formula & symmetry & case & measured & method & remark & result \\
\hline
ordered Mg$_{0.8}$Hg$_{0.2}$Se & R$\bar{3}$m, rhombohedral & in the unit cell of Mg$_{4}$HgS$_{5}$ & - & r²SCAN & - & calculated lowest direct bandgap 1.270 eV \\
Zn2Sc2S2Se3 & P-3m1 & - & - & rev-vdW-DF2 & without LO-TO splitting & highest phonon wavenumber at q = 0 (without LO–TO splitting) 439 cm⁻¹ \\
Sr$_{3}$Mg$_{2}$Ag$_{2}$As$_{4}$ & P$\bar{3}$m1, trigonal & - & - & TPSSh & - & calculated E$_{gap}$ 0.67 eV \\
Cs$_{4}$In$_{4}$As$_{3}$P & P1, triclinic & - & - & GGA-PBEsol & doubtful & electron effective mass 0.26 m₀ \\
C$_{3}$H$_{7}$NO$_{2}$Se & P2$_{1}$2$_{1}$2$_{1}$, orthorhombic & - & - & MACE-MPA-0+D3(BJ) (machine-learned potential) & - & G$_{Hill}$ 11.10 GPa; Young's modulus (Voigt–Reuss–Hill average) 28.92 GPa; Poisson's ratio ν$_{H}$ in the Hill approximation 0.303 \\
Mo$_{2}$NiPt & Pmm2, orthorhombic & - & - & TM & - & N(E) within ~0.2 eV of E$_{F}$ 0.805 states/eV per atom; average electron speed at the Fermi level 3.310 10⁵ m/s \\
La2Ir3PdSi4 & P-4m2 & - & - & GGA-PBEsol & - & ΔE$_{f}$ -1.02 eV per atom \\
C$_{26}$H$_{16}$Se$_{2}$ & P2$_{1}$/c, monoclinic & - & - & HSE06+D3 & - & cell volume per atom 10.7 A^3/atom \\
Ba$_{2}$Pt$_{3}$CuSn$_{4}$ & P$\bar{4}$m2, tetragonal & - & - & r²SCAN & - & cell volume per atom 24.1 A^3/atom \\
Sc$_{5}$CuSe$_{6}$S$_{2}$ & R3m, rhombohedral & ε$_{biax}$ = +1% in the (0001) plane & - & HSE & - & cell volume per atom 23.8 A^3/atom \\
La$_{3}$Zn$_{2}$Ga$_{4}$ & C2/m, monoclinic & - & - & GGA-PBEsol & - & N(E) within ~0.2 eV of E$_{F}$ 0.653 states/eV per atom \\
GaAsO4 & P21/c & - & - & r²SCAN & - & polycrystalline shear wave velocity 4.650 km/s; Debye temperature from elastic constants 725.6 K \\
Mg$_{2}$Nb$_{2}$O$_{7}$ & C2/m, monoclinic & - & - & WC & doubtful: it includes the strain energy of another functional's geometry & ΔE$_{f}$ -2.74 eV per atom \\
RuNi3Cu4 & Cmm2 & - & - & GGA-PBEsol & - & N(E) within ~0.2 eV of E$_{F}$ 1.214 states/eV per atom; spin polarization around the Fermi energy -28.28 %; G$_{Hill}$ 77.74 GPa; Young's modulus (Voigt–Reuss–Hill average) 207.4 GPa; maximum spin magnetic moment on a single atom 0.324 Bohr magnetons; Poisson's ratio ν$_{H}$ in the Hill approximation 0.334 \\
NiPd5Si3 & I-4m2 & - & - & GGA-PBEsol & - & ΔE$_{f}$ -0.61 eV per atom \\
Pb$_{3}$O$_{4}$ & Pbam, orthorhombic & -0.5% strain applied along the [100] axis & unstrained Pb3O4 (P42/mbc): volume 18.20 Å³/atom (293 K, diffraction) & GGA-PBEsol & - & cell volume per atom 16.5 A^3/atom \\